DFT results

MgAl2S4 (magnesium aluminum sulfide) (Pc) (start: r²SCAN) was studied in GW (G₀W₀@r²SCAN), where its calculated band gap Eg equals 5.80 eV. As measured, MgAl2S4 (Pnma) has a band gap of 4.14 eV (single crystal, 300 K, optical energy gap).